First-principles data

FeCo3Pd (P1), P1 order
functional: HSE06 hybrid DFT
net magnetization: 1.85 Bohr magnetons per atom

Ti3VCrN5 (#160), (0001) biaxial strain, ε = +2%
functional: DFT (PBEsol)
lattice strain perpendicular to the (0001) planes: -1.604 %

TiTa2Mo (#123)
functional: LAK
formation enthalpy: -0.05 eV/atom

AuCu5 (#189)
functional: BLYP
mean atomic volume: 13.6 Å³ per atom

Sn3Cl2Br4 (#164)
functional: TASK
hole effective mass (harmonic mean over directions): 1.857 m_0
median of the optical transition energies: 6.486 eV

CaTi2O4 (#63)
functional: DFT (PBEsol)
mean atomic volume: 10.5 Å³ per atom
experiment: volume 10.87 Å³/atom (diffraction)

SbB3N4 (#38)
functional: optB88-vdW
density of electronic states g(E) within roughly 0.2 eV on either side of the Fermi level: 0.113 states/eV per atom

C3NH5I, sheet, on the lattice of C3NH5Br
functional: DFT (PBEsol)
remark: doubtful
hole effective mass (harmonic mean over directions): 2.064 m_0